First-principles data

Q: What does PET-OMAD-S (machine-learned potential) give for Ca1 I4 Li2 [P$\bar{4}$2m]?
A: The Hill shear modulus is 2.60 GPa, the aggregate Young's modulus Y (VRH) is 7.15 GPa, the elastic stiffness c11 is 11.86 GPa, the elastic stiffness c12 is 8.91 GPa, the elastic stiffness c13 is 8.31 GPa and the elastic stiffness c33 is 12.39 GPa.

Task: estimate the GFN1-xTB (tight binding) result for As1 In3 P2 [Imm2].
Answer: Hill shear modulus 20.50 GPa, aggregate Young's modulus Y (VRH) 55.43 GPa, Poisson's ratio ν$_H$ in the Hill approximation 0.352, Vickers hardness (empirical model) 3.096 GPa, longitudinal wave velocity of the polycrystalline aggregate 4.264 km/s and isotropic aggregate V$_S$ 2.039 km/s

Q: What does PET-MAD-S 1.6 (machine-learned potential) give for ordered Cd$_{0.75}$Zn$_{0.25}$Te [Pm]?
A: The Hill shear modulus is 14.05 GPa, the aggregate Young's modulus Y (VRH) is 37.70 GPa, the Poisson's ratio ν$_H$ in the Hill approximation is 0.342, the longitudinal wave velocity of the polycrystalline aggregate is 3.212 km/s, the isotropic aggregate V$_S$ is 1.574 km/s and the Debye temperature derived from elastic moduli is 163.4 K.

Task: estimate the MACE-MPA-0 (machine-learned potential) result for Cd1 Pb2 S3 [P$\bar{3}$m1].
Answer: Hill shear modulus 20.00 GPa, aggregate Young's modulus Y (VRH) 53.65 GPa, elastic stiffness c11 76.68 GPa, elastic stiffness c12 45.95 GPa, elastic stiffness c13 44.49 GPa and elastic stiffness c33 83.90 GPa

Q: What does EAM (force field) give for Al [Fm$\bar{3}$m]?
A: The Hill shear modulus is 25.66 GPa, the aggregate Young's modulus Y (VRH) is 69.09 GPa, the elastic stiffness c11 is 104.6 GPa, the elastic stiffness c12 is 59.95 GPa, the elastic stiffness c44 is 28.16 GPa and the Poisson's ratio ν$_H$ in the Hill approximation is 0.346.
Measurements on Al (Fm-3m) find a shear modulus of 26 GPa (fcc), a Young's modulus of 70 GPa (fcc), a C11 of 108 GPa (fcc, single crystal, 298 K), a C12 of 61 GPa (fcc, single crystal, 298 K), a C44 of 28 GPa (fcc, single crystal, 298 K) and a Poisson's ratio of 0.33 (fcc).

Q: What does MACE-MPA-0 (machine-learned potential) give for Al1 Ga2 N1 P2 [P3m1]?
A: The Hill shear modulus is 40.20 GPa, the aggregate Young's modulus Y (VRH) is 104.9 GPa, the elastic stiffness c11 is 152.4 GPa, the elastic stiffness c12 is 65.44 GPa, the elastic stiffness c13 is 51.51 GPa and the elastic stiffness c33 is 163.0 GPa.

Task: estimate the EAM (force field) result for PtFeNi2 [R3m].
Answer: Hill shear modulus 52.51 GPa, aggregate Young's modulus Y (VRH) 142.7 GPa, elastic stiffness c11 270.2 GPa, elastic stiffness c12 136.0 GPa, elastic stiffness c13 106.2 GPa and elastic stiffness c33 275.1 GPa

Task: estimate the PBEsol result for wolframite-type GaTaO$_4$.
Answer: Hill shear modulus 89.25 GPa, aggregate Young's modulus Y (VRH) 234.7 GPa, Poisson's ratio ν$_H$ in the Hill approximation 0.315, longitudinal wave velocity of the polycrystalline aggregate 6.356 km/s and isotropic aggregate V$_S$ 3.302 km/s

Q: What does PET-OMat-S (machine-learned potential) give for Te1 Zn1 [R3m]?
A: The Hill shear modulus is 18.69 GPa, the aggregate Young's modulus Y (VRH) is 48.70 GPa, the energy relative to wurtzite is -1.75 meV per atom, the Poisson's ratio ν$_H$ in the Hill approximation is 0.303, the longitudinal wave velocity of the polycrystalline aggregate is 3.491 km/s and the isotropic aggregate V$_S$ is 1.856 km/s.
When Te1 Zn1 (F-43m) is measured, the shear modulus is 23.5 GPa, the Young's modulus is 61.1 GPa, the Poisson's ratio is 0.3 and the longitudinal speed of sound is 3.8 km/s (298 K).

Task: estimate the PET-MAD-S 1.6 (machine-learned potential) result for Al1 B1 Ga1 Sb3 [P3m1].
Answer: Hill shear modulus 36.35 GPa, aggregate Young's modulus Y (VRH) 90.74 GPa, elastic stiffness c11 107.0 GPa, elastic stiffness c12 33.10 GPa, elastic stiffness c13 31.59 GPa and elastic stiffness c33 136.9 GPa

Q: What does PET-MAD-S 1.6 (machine-learned potential) give for AgCu2Al [R-3m]?
A: The Hill shear modulus is 33.48 GPa, the aggregate Young's modulus Y (VRH) is 92.05 GPa, the elastic stiffness c11 is 220.6 GPa, the elastic stiffness c12 is 88.32 GPa, the elastic stiffness c13 is 62.10 GPa and the elastic stiffness c33 is 236.9 GPa.

Task: estimate the SevenNet-l3i5 (machine-learned potential) result for In2Al5P7 [I-4m2].
Answer: Hill shear modulus 38.34 GPa, aggregate Young's modulus Y (VRH) 97.69 GPa, elastic stiffness c11 133.5 GPa, elastic stiffness c12 27.33 GPa, elastic stiffness c13 54.79 GPa and elastic stiffness c33 107.7 GPa

Task: estimate the MACE-MPA-0 (machine-learned potential) result for CrTiSiN [R3m].
Answer: Hill shear modulus 66.20 GPa, aggregate Young's modulus Y (VRH) 171.9 GPa, elastic stiffness c11 219.5 GPa, elastic stiffness c12 79.16 GPa, elastic stiffness c13 104.1 GPa and elastic stiffness c33 286.1 GPa

Q: What does r2SCAN give for ZrPtSi [F-43m] (on the lattice of TiPtSi)?
A: The Hill shear modulus is 85.33 GPa, the aggregate Young's modulus Y (VRH) is 231.7 GPa, the elastic stiffness c11 is 364.8 GPa, the elastic stiffness c12 is 224.6 GPa and the elastic stiffness c44 is 97.33 GPa.

Task: estimate the EAM (force field) result for hcp Mg [P63/mmc].
Answer: Hill shear modulus 15.43 GPa, aggregate Young's modulus Y (VRH) 40.43 GPa, elastic stiffness c11 56.25 GPa, elastic stiffness c12 28.77 GPa, elastic stiffness c13 20.13 GPa and elastic stiffness c33 69.40 GPa
Experiment gives it a shear modulus of 17 GPa (hcp), a Young's modulus of 44.1 GPa (298 K), a C11 of 59.7 GPa (hexagonal, single crystal, 293 K, ultrasonic), a C12 of 25.9 GPa (single crystal, 300 K), a C13 of 21.7 GPa (hexagonal, single crystal, 293 K, ultrasonic) and a C33 of 58.7 GPa (hexagonal, single crystal).

Q: What does PBE give for N3 Sc2 Y1 [I4/mmm]?
A: The Hill shear modulus is 136.0 GPa, the aggregate Young's modulus Y (VRH) is 324.9 GPa, the elastic stiffness c11 is 361.5 GPa, the elastic stiffness c12 is 76.25 GPa, the elastic stiffness c13 is 92.24 GPa and the elastic stiffness c33 is 351.5 GPa.

Task: estimate the PET-MAD-S 1.6 (machine-learned potential) result for Cd2 Pb1 Se3 [P$\bar{3}$m1].
Answer: Hill shear modulus 26.80 GPa, aggregate Young's modulus Y (VRH) 69.89 GPa, elastic stiffness c11 92.34 GPa, elastic stiffness c12 42.16 GPa, elastic stiffness c13 43.40 GPa and elastic stiffness c33 91.49 GPa

Task: estimate the vdW-DF-cx result for Mg2 Si1 [Fm$\bar{3}$m].
Answer: Hill shear modulus 46.27 GPa, aggregate Young's modulus Y (VRH) 109.9 GPa, elastic stiffness c11 121.3 GPa, elastic stiffness c12 27.28 GPa and elastic stiffness c44 45.78 GPa
In the lab, it shows a shear modulus of 47.6 GPa (single crystal, isotropic average of measured single-crystal elastic constants), a Young's modulus of 120 GPa (antifluorite), a C11 of 121 GPa (single crystal, 298 K, adiabatic), a C12 of 22 GPa and a C44 of 46.4 GPa (300 K).

Task: estimate the SevenNet-l3i5 (machine-learned potential) result for B2 Ga1 Mn2 [Cmmm].
Answer: Hill shear modulus 86.00 GPa, aggregate Young's modulus Y (VRH) 232.4 GPa, Poisson's ratio ν$_H$ in the Hill approximation 0.351, longitudinal wave velocity of the polycrystalline aggregate 7.229 km/s, isotropic aggregate V$_S$ 3.465 km/s and Debye temperature derived from elastic moduli 551.0 K

Q: What does SevenNet-l3i5 (machine-learned potential) give for Co1 Ge2 Pt1 [Pmc2$_1$]?
A: The Hill shear modulus is 37.81 GPa and the aggregate Young's modulus Y (VRH) is 104.2 GPa.

Q: What does PBEsol give for Cu2GaInO4 [P-3m1]?
A: The Hill shear modulus is 43.61 GPa, the aggregate Young's modulus Y (VRH) is 119.0 GPa, the elastic stiffness c11 is 188.2 GPa, the elastic stiffness c12 is 86.27 GPa and the elastic stiffness c13 is 110.7 GPa.

Task: estimate the PET-OMat-S (machine-learned potential) result for Ti1 V1 W1 [Imma].
Answer: Hill shear modulus 42.26 GPa, aggregate Young's modulus Y (VRH) 117.1 GPa, Poisson's ratio ν$_H$ in the Hill approximation 0.385, longitudinal wave velocity of the polycrystalline aggregate 4.825 km/s, isotropic aggregate V$_S$ 2.086 km/s and Debye temperature derived from elastic moduli 277.8 K

Q: What does SevenNet-0 (machine-learned potential) give for Ba1 Mn1 Nb1 P2 [I$\bar{4}$m2]?
A: The Hill shear modulus is 27.35 GPa, the aggregate Young's modulus Y (VRH) is 72.35 GPa, the elastic stiffness c11 is 92.64 GPa, the elastic stiffness c12 is 49.69 GPa, the elastic stiffness c13 is 55.31 GPa and the elastic stiffness c33 is 111.3 GPa.

Task: estimate the MACE-MPA-0 (machine-learned potential) result for Ni1 Ru5 [P$\bar{6}$m2].
Answer: Hill shear modulus 173.0 GPa, aggregate Young's modulus Y (VRH) 436.2 GPa, elastic stiffness c11 588.0 GPa, elastic stiffness c12 187.8 GPa, elastic stiffness c13 169.1 GPa and elastic stiffness c33 514.2 GPa